Pb$_2$CuHgO$_4$ (P4/mmm, No. 123) was studied in PET-OMat-S (machine-learned potential), where its volume equals 17.2 Å³ per atom.
Within GFN1-xTB (tight binding), W$_2$S$_3$Se (P3m1, No. 156) ([11$\bar{2}$0] axis strained uniaxially by +2%) is found to have a hole mass (harmonic mean over directions) of 0.678 m_e, an energy relative to the unstrained cell of 3.938 meV/atom and a uniaxial stress, positive in tension of 3.527 GPa.
Within PBEsol, Hf$_3$Sn$_3$N$_8$ (R$\bar{3}$m, No. 166) (keeping the Hf$_3$Ge$_3$N$_8$ lattice) is found to have a mean distance to the nearest neighbour of 2.017 Å and a mean distance from the Sn site to its first shell of neighbours of 2.042 Å.
Within MACE-MPA-0 (machine-learned potential), NbMoTiVO$_8$ (Cm, No. 8) (remark: without LO-TO splitting) is found to have a highest zone-center phonon of 834 cm⁻¹.
Within PBE, CoNi$_6$Cu (P4/mmm, No. 123) ([001] axis strained uniaxially by -1.6%) is found to have a magnetic moment of 0.65 μB per atom.
CoAl (R$\bar{3}$m, No. 166) (+2% (0001) biaxial strain) was studied in MACE-MPA-0 (machine-learned potential), where its volume equals 12.5 Å³ per atom.
Pb$_2$ZrTiO$_6$ (P4mm, No. 99) ([100] axis strained uniaxially by +1.5%) was studied in PBEsol, where its lattice constant c equals 8.334 Å, its density equals 8.029 g/cm³, its mean distance to the nearest neighbour equals 2.066 Å, its shortest distance from Zr to its first shell of neighbours equals 1.960 Å, its longest distance from Zr to its first shell of neighbours equals 2.068 Å and its mean transverse strain equals -0.565 %.
Within SevenNet-l3i5 (machine-learned potential), LaYTa2O8 (C2) is found to have a shear modulus (Hill average) of 59.10 GPa and a Young's modulus (Hill average) of 154.8 GPa.
A sheet of Sb2Te3 (-1.5% biaxial strain in its plane) was studied in LDA, where its ionization energy equals 4.98 eV.
HfVFe4 (P63/mmc) was studied in PBE, where its lattice constant a equals 4.816 Å and its lattice constant c equals 15.69 Å.
Experiment gives TbNi2B2C (I4/mmm) a = 3.548, c = 10.448 Å (diffraction). TbNi2B2C (I4/mmm, #139) was studied in PBEsol, where its density equals 8.164 g/cm³, its mean distance to the nearest neighbour equals 1.845 Å, its lattice constant a equals 3.497 Å, its lattice constant c equals 10.31 Å and its mean distance from the Tb site to its 4 nearest neighbours equals 2.473 Å.
MgZnSSe (P3m1, No. 156) (+1.2% (0001) biaxial strain) was studied in PBEsol, where its strain normal to the (0001) plane equals -1.006 %.
CoNi$_2$ (Fm$\bar{3}$m, No. 225) was studied in PBEsol (remark: doubtful: the average over energy may be far from the value at the Fermi level itself, and can even change the other way), where its density of states within about 0.2 eV of the Fermi level equals 1.778 states/eV per atom.
Within r2SCAN, CoPt3Si4 (Pm) (+1.5% biaxial strain in the (001) plane, other dimensions held) is found to have a mean distance to the nearest neighbour of 2.368 Å, a shortest distance from Co to its first shell of neighbours of 2.327 Å and a longest distance from Co to its first shell of neighbours of 2.911 Å.
Within r2SCAN, LuAlGeO5 (Amm2) (at 6 GPa) is found to have a theoretical smallest direct gap of 3.545 eV.
Within LDA, InGa$_2$Al$_3$P$_6$ (Pm, No. 6) is found to have a volume of 20.8 Å³ per atom.
Within PBE, Ga3PSb2 (Imm2) is found to have a lowest optical phonon at the zone centre (negative if imaginary) of 55.59 cm⁻¹.
Measurements on CdS (F-43m) find a volume of 24.81 Å³/atom (diffraction). CdS (P3m1) was studied in PBE, where its volume equals 26.0 Å³ per atom.
MgZn$_4$O$_5$ (P3m1, No. 156) ([1$\bar{1}$00] axis strained uniaxially by +3%) was studied in PET-OMat-S (machine-learned potential), where its volume equals 12.5 Å³ per atom.
MgCdSSe (P3m1) (on the lattice of MgZnSSe) was studied in MACE-MPA-0 (machine-learned potential), where its lowest optical phonon at the zone centre (negative if imaginary) equals 36.86 cm⁻¹.
Within PBE, ErTlSeTe (R3m, No. 160) (remark: doubtful) is found to have a density of states within about 0.2 eV of the Fermi level of 1.475 states/eV per atom and a spin polarisation near the Fermi level of -82.71 %.
Experiment gives GaAlO3 (alloy, R-3c) a band gap of 6.45 eV (film, XPS energy-loss onset). GaAlO$_3$ (R32, No. 155) ([0001] axis strained uniaxially by +3.6%) was studied in PBE, where its theoretical smallest direct gap equals 3.575 eV.
Within HSE06, Bi2FeAlO6 (P4/mmm) (at 6 GPa) (remark: doubtful) is found to have a largest spin moment on one atom of 0.847 μB.
MnFeNi$_6$ (P4/mmm, No. 123) was studied in PBE, where its density of states within about 0.2 eV of the Fermi level equals 0.713 states/eV per atom, its spin polarisation near the Fermi level equals -40.68 % and its largest spin moment on one atom equals 3.292 μB.